Computed values

orthorhombic ordered Ba0.5Sr0.5RuO3 (Amm2, orthorhombic) by PBEsol -> longest distance from Sr to its first shell of neighbours 2.593 Å
orthorhombic CuCaOSe (Cmcm, orthorhombic) by MACE-MPA-0 (machine-learned potential) (remark: doubtful: it relaxed to a cell whose proportions differ from the given one's by over 8%; without LO-TO splitting) -> highest zone-center phonon frequency 471 cm-1
monoclinic Ga3In4BN8 (Pm, monoclinic) by PBE -> volume 13.0 Å³/atom
InAl3NAs3 (Cm), +1% biaxial strain in the (001) plane by GFN1-xTB (tight binding) -> energy relative to the unstrained cell 0.845 meV/atom, mean in-plane stress, positive in tension 0.691 GPa
monoclinic Ag5Cd3 (Pm, monoclinic) by PBE -> density of states within about 0.2 eV of the Fermi level 0.297 states/eV per atom
cubic calcium zirconate (Pm-3m, cubic) by r2SCAN -> volume 13.9 Å³/atom; vs observed: volume 12.99 Å³/atom (diffraction)
rhombohedral PtIrSi4 (R-3m, rhombohedral), at p = 2 GPa by r2SCAN+rVV10 -> computed band gap 0.00 eV
trigonal ordered WSnSe0.5Te3.5 (P3m1, trigonal) by PET-OMat-S (machine-learned potential) (remark: doubtful: it includes the strain energy of another functional's geometry) -> formation energy -0.02 eV/atom